First-principles data

[vdW-DF3-opt2] filled skutterudite Ru4LaSb12: shear modulus of a randomly oriented polycrystal = 51.0 GPa, Young's modulus (isotropic average) = 130 GPa, effective isotropic Poisson ratio = 0.280, single-crystal elastic constant C11 = 197 GPa, single-crystal elastic constant C12 = 49.5 GPa, single-crystal elastic constant C13 = 49.5 GPa; vs observed: C11 = 167.6 GPa (single crystal, 77 K, ultrasound)
[PET-OMATPES (a learned potential that was trained on r2SCAN), at its own relaxed structure and not DFT's] pentaniobium trisilicide (Nb5Si3) (I4/mcm): formation energy = -0.71 eV atom⁻¹; vs observed: formation enthalpy = -485.3 kJ/mol (298 K)